DFT results

compound, symmetry, system, method, remark, result, lab value
FeRu3, I4/mmm, -, TM, not the ground state, density of states N(E) averaged over approximately E_F ± 0.2 eV 1.172 states/eV per atom; average v_F 3.937 10⁵ m/s; degree of spin polarisation around E_F 14.60 %; maximum local spin moment 1.960 Bohr magnetons, -
Ti2W5, C2/m, "under uniaxial strain of +1.6% in the [010] direction, other dimensions fixed", GGA-PBEsol, -, "density of states N(E) averaged over approximately E_F ± 0.2 eV 0.801 states/eV per atom; strain energy per atom 4.722 meV per atom; σ (uniaxial, tension positive) 6.313 GPa", -
Nb3GaN, Cmcm, -, HSE06 hybrid DFT, -, density of states N(E) averaged over approximately E_F ± 0.2 eV 0.395 states/eV per atom, -
As4Te3, R-3m, using the As4Se3 cell parameters, DFT-LDA, doubtful: it relaxed to a cell whose proportions differ from the given one's by over 8%, density of states N(E) averaged over approximately E_F ± 0.2 eV 0.186 states/eV per atom, -
HfTi4MoSi4, P4/m, -1.2% uniaxial strain parallel to [110], GGA-PBEsol, -, "density of states N(E) averaged over approximately E_F ± 0.2 eV 0.463 states/eV per atom; strain energy per atom 2.055 meV per atom; σ (uniaxial, tension positive) -3.408 GPa", -
Co4Ag3Al, Cm, ISPIN = 1, DFT-LDA, -, density of states N(E) averaged over approximately E_F ± 0.2 eV 1.425 states/eV per atom, -
LiIr2AgO6, R3, -, r2SCAN meta-GGA, -, density of states N(E) averaged over approximately E_F ± 0.2 eV 0.618 states/eV per atom, -
U2N2Se, P-3m1, -, AM05, -, density of states N(E) averaged over approximately E_F ± 0.2 eV 1.842 states/eV per atom; degree of spin polarisation around E_F 48.84 %; maximum local spin moment 1.228 Bohr magnetons, "ordered moment = 2.3 μB (for U, at 4 K, by neutron diffraction)"
Ta2Ru4CoNi, P4/mmm, -, r2SCAN meta-GGA, -, density of states N(E) averaged over approximately E_F ± 0.2 eV 0.940 states/eV per atom, -
YWO4, Cmmm, +3% (010) biaxial strain, rSCAN, -, density of states N(E) averaged over approximately E_F ± 0.2 eV 0.425 states/eV per atom, -
bcc phosphorus, -, -, HSE06+D3(BJ), -, density of states N(E) averaged over approximately E_F ± 0.2 eV 0.394 states/eV per atom; average v_F 18.84 10⁵ m/s, -
TlAu2Sb, P4/mmm, -, GGA-PBEsol, -, density of states N(E) averaged over approximately E_F ± 0.2 eV 0.421 states/eV per atom; average v_F 10.08 10⁵ m/s, -
Cu2Ni3Sn2, C2/m, +1.5% (001) biaxial strain, r2SCAN meta-GGA, -, density of states N(E) averaged over approximately E_F ± 0.2 eV 0.573 states/eV per atom; strain energy per atom 3.305 meV per atom; average in-plane stress (tensile positive) 2.267 GPa, -
YAg5, C2/m, using the ScAg5 cell parameters, r2SCAN meta-GGA, -, density of states N(E) averaged over approximately E_F ± 0.2 eV 0.420 states/eV per atom; Hill shear modulus 26.87 GPa; Young's modulus (Voigt–Reuss–Hill average) 75.04 GPa; isotropic Poisson ratio (VRH) 0.396; polycrystalline longitudinal elastic wave velocity v_l 4.012 km/s; transverse wave speed c_T in a polycrystalline solid 1.663 km/s, -
HgGaSe2, I4/mcm, under an applied pressure of 4 GPa, GGA-PBEsol, -, density of states N(E) averaged over approximately E_F ± 0.2 eV 0.384 states/eV per atom, -
PtV2S6, C2/m, +2% uniaxial strain along [010], SOGGA11, -, density of states N(E) averaged over approximately E_F ± 0.2 eV 0.196 states/eV per atom, -